Simulation summary

| Formula | Space group | Case | Functional | Remark | Result | expt. |
|---|---|---|---|---|---|---|
| ordered Hf0.5Ti0.5O2 | No. 31 | +2.25% shear strain between [001] and [010] | DFT (LDA) | - | calculated bandgap energy 3.44 eV | Hf0.5Ti0.5O2 (orthorhombic, Pbcn): optical gap 3.42 eV (nanostructure, nanocrystalline sputtered film, allowed indirect transition, optical transmission) |
| TiGeSi2O8 | No. 44 | - | MACE-MPA-0 (machine-learned potential) | - | heat of formation -2.59 eV atom⁻¹ | - |
| Sc5InN6 | No. 65 | - | DFT-PBE | - | mean atomic volume 11.8 A^3/atom | - |
| SnPbO3 | No. 38 | -2.4% biaxial strain in the (001) plane | GLLB-SC | - | me* 0.34 m0 | - |
| L10 PtPd | P4/mmm | -0.75% biaxial strain in the (001) plane | EAM (force field) | without LO-TO splitting | top zone-centre optical mode 195 cm^-1 | - |
| RbMnSb | No. 129 | +1.5% biaxial strain in the (001) plane | DFT-PBEsol | - | calculated minimum direct band gap 0.758 eV | - |
| MnRuPt3Ni3 | P4mm | +2% biaxial strain in the (001) plane | DFT-PBE | - | mean atomic volume 13.7 A^3/atom | - |
| ordered MoS1.5Te0.25Se0.25 | - | 2D sheet, -1.5% biaxial strain in its plane | Stillinger-Weber (force field) | - | total energy per atom referenced to zero strain 5.294 meV/atom; average in-plane stress (tensile positive) -1.984 N/m | - |
| RuPdTiSi6 | No. 156 | - | DFT (LDA) | - | mean atomic volume 15.2 A^3/atom | - |
| HfNb2CN2 | No. 156 | - | PET-OMAD-S (machine-learned potential) | - | heat of formation -1.21 eV atom⁻¹ | - |
| InBi | P63/mmc | - | MACE-MPA-0 (machine-learned potential) | doubtful: it relaxed to a cell whose proportions differ from the given one's by over 8% | bulk modulus K 39 GPa | - |
| ordered Hf0.25Zr0.75N | No. 12 | - | PET-OMat-S (machine-learned potential) | - | polycrystalline shear modulus in the Voigt-Reuss-Hill approximation 130.3 GPa; modulus of elasticity (Hill average) 331.0 GPa | - |
| PtAgCuAl | Pmmm | - | DFT-PBEsol | - | heat of formation -0.38 eV atom⁻¹ | - |
| GaBP2 | P-4m2 | Pmm2 order with 33% unlike pairs | DFT (r2SCAN) | - | relative energy vs. P-4m2 ordering 0.000 meV/atom | - |
| Pd3Nb2S8 | No. 55 | -2.25% biaxial strain in the (001) plane | DFT-PBEsol | - | calculated minimum direct band gap 0.813 eV | - |
| rocksalt SrSe | - | - | rSCAN | - | mean atomic volume 30.8 A^3/atom | volume 30.23 Å³/atom (diffraction) |
| C | No. 166 | - | GFN1-xTB (tight binding) | - | mean atomic volume 8.7 A^3/atom | C (Fd-3m): volume 5.67 Å³/atom (diffraction) |
| Sn2SiGe3 | No. 44 | +1% biaxial strain in the (001) plane, other dimensions held | GFN1-xTB (tight binding) | - | total energy per atom referenced to zero strain 2.534 meV/atom; average in-plane stress (tensile positive) 1.471 GPa | - |
| SnPtS4 | - | sheet | DFT-PBE | - | unit-cell edge length a 3.638 Å; b-axis length 6.284 Å; nearest-neighbor distance averaged over all atoms 2.440 Å; z_max − z_min of the atomic positions 2.811 Å | - |
| ordered In0.8Ga0.2As0.6Sb0.4 | No. 8 | - | DFT (LDA) | doubtful: it includes the strain energy of another functional's geometry | heat of formation -0.16 eV atom⁻¹ | - |
| MnFeTe2 | No. 164 | +1% biaxial strain in the (0001) plane | DFT-PBEsol | - | density of states within about 0.2 eV of the Fermi energy 0.546 states/eV per atom; spin polarization near the Fermi level 17.44 %; largest local spin magnetic moment μ_spin 3.442 μB; total energy per atom referenced to zero strain 1.702 meV/atom; average in-plane stress (tensile positive) 1.584 GPa | - |
| Ti2TaNbRu4 | P4/mmm | -1% biaxial strain in the (001) plane | DFT-PBEsol | - | unit-cell edge length a 4.332 Å; lattice parameter c 6.290 Å; calculated density 10.89 g/cc; nearest-neighbor distance averaged over all atoms 2.672 Å; minimum first-shell distance around Ru 2.668 Å; longest center-to-vertex distance in the Ru coordination polyhedron 2.685 Å | - |
| InAl2As2Sb | No. 44 | - | DFT-PBEsol | - | heat of formation -0.25 eV atom⁻¹ | - |
| NbW2MoSe8 | No. 156 | - | GFN1-xTB (tight binding) | without LO-TO splitting | top zone-centre optical mode 306 cm^-1 | - |
| MnRu2Al | No. 139 | - | DFT-PBEsol | - | mean atomic volume 12.8 A^3/atom | - |
| Al3NSb2 | No. 156 | - | DFT (r2SCAN) | - | density of states within about 0.4 eV of the Fermi energy 0.096 states/eV per atom | - |
| Sn2CO6 | No. 21 | - | DFT-PBEsol | doubtful | mh* (harmonic average over directions) 4.787 m0 | - |
| AlCdInO4 | No. 160 | at 7.5 GPa | r2SCAN+rVV10 | - | mean atomic volume 11.6 A^3/atom | - |
| ordered Zn0.5Hg0.5S | No. 115 | - | DFT-PBE | without LO-TO splitting | top zone-centre optical mode 292 cm^-1 | - |
| ordered Sn0.75Ge0.25O2 | No. 12 | +4.5% biaxial strain in the (010) plane | HSE06@PBE | - | calculated minimum direct band gap 2.363 eV | - |
| NiCdTi2O6 | No. 146 | - | WC | doubtful: it includes the strain energy of another functional's geometry | heat of formation -2.21 eV atom⁻¹ | - |
| Hf2NbCN2 | Imm2 | - | PET-MAD-S 1.6 (machine-learned potential) | without LO-TO splitting | top zone-centre optical mode 611 cm^-1 | - |